Simulation summary

When ScCl3 (space group R-3) is calculated with SCAN+rVV10, the V/N is 25.4 Å3/atom. Experiment gives ScCl3 (R-3) a volume of 26.11 Å³/atom (293 K, diffraction).

We ran DFT-r2SCAN on RuPt2CuAl2 (space group P-4m2) and found that its V/N is 16.6 Å3/atom.

We ran DFT (LDA) on Ni6Cu2C (space group Fm-3m) and found that its V/N is 9.9 Å3/atom.

When Sr3Ca3Pt3Ag2Au (space group C2) is calculated with DFT-HSE06, the V/N is 26.8 Å3/atom.